First-principles data

| crystal | symmetry | system | functional | remark | result | measured |
|---|---|---|---|---|---|---|
| Zr<sub>4</sub>CSb<sub>4</sub> | I4/mmm | cell parameters taken from Zr<sub>4</sub>CAs<sub>4</sub> | DFT (PBE) | - | electronic density of states near the Fermi level (within about 0.2 eV) 0.744 states/eV per atom | - |
| TiCl2 | - | sheet | DFT (PBE) | - | electronic density of states near the Fermi level (within about 0.2 eV) 0.711 states/eV per atom; average in-plane Young's modulus of the sheet 53.31 N/m | - |
| Co2PBi | P-6m2 | - | DFT (PBE) | - | electronic density of states near the Fermi level (within about 0.2 eV) 0.457 states/eV per atom; mean Fermi velocity ⟨v<sub>F</sub>⟩ 4.618 10⁵ m/s | - |
| InAlCO | P3m1 | +2.4% biaxial strain in the (0001) plane, other dimensions held | DFT (PBEsol) | doubtful: the average over energy may be far from the value at the Fermi level itself, and can even change the other way | electronic density of states near the Fermi level (within about 0.2 eV) 0.149 states/eV per atom | - |
| Ni | Fm-3m | - | DFT (PBEsol) | - | electronic density of states near the Fermi level (within about 0.2 eV) 1.620 states/eV per atom; mean Fermi velocity ⟨v<sub>F</sub>⟩ 2.961 10⁵ m/s; spin polarization around the Fermi energy -79.58 %; largest on-site spin moment 0.708 μB | ordered moment 0.6 μB (for Ni, reduced to saturation at 0 K) |
| intermetallic Li<sub>2</sub>LaPb | Fm-3m | - | DFT-LDA | - | electronic density of states near the Fermi level (within about 0.2 eV) 0.425 states/eV per atom; mean Fermi velocity ⟨v<sub>F</sub>⟩ 5.482 10⁵ m/s | - |
| Mg4As2Se | P4/mmm | - | DFT-LDA | - | electronic density of states near the Fermi level (within about 0.2 eV) 0.408 states/eV per atom | - |
| intermetallic Ta<sub>2</sub>MoOs | Fm-3m | -1.5% biaxial strain parallel to (001) | DFT (PBE) | - | electronic density of states near the Fermi level (within about 0.2 eV) 0.278 states/eV per atom; mean Fermi velocity ⟨v<sub>F</sub>⟩ 5.136 10⁵ m/s; E<sub>strained</sub> − E<sub>unstrained</sub> 13.24 meV/atom; average in-plane normal stress (+ tensile, − compressive) -8.570 GPa | - |
| TiHfNbN3 | P3m1 | on the lattice of TiTaNbN3 | BLYP | - | electronic density of states near the Fermi level (within about 0.2 eV) 0.385 states/eV per atom | - |
| intermetallic PtCuAl | P3m1 | - | DFT (PBEsol) | - | electronic density of states near the Fermi level (within about 0.2 eV) 0.446 states/eV per atom; arithmetic mean of the Voigt and Reuss shear moduli 58.79 GPa; Young's modulus (Voigt–Reuss–Hill average) 158.0 GPa; C<sub>11</sub> 235.0 GPa; C<sub>12</sub> 126.3 GPa; C<sub>13</sub> 124.6 GPa | - |
| Au3In4Sn2 | P3m1 | - | DFT (PBE) | - | electronic density of states near the Fermi level (within about 0.2 eV) 0.351 states/eV per atom | - |
| Pt<sub>3</sub>PdGeSi<sub>3</sub> | Pm | +1.5% biaxial strain parallel to (100) | DFT (r2SCAN) | - | electronic density of states near the Fermi level (within about 0.2 eV) 0.250 states/eV per atom; E<sub>strained</sub> − E<sub>unstrained</sub> 5.442 meV/atom; average in-plane normal stress (+ tensile, − compressive) 3.856 GPa | - |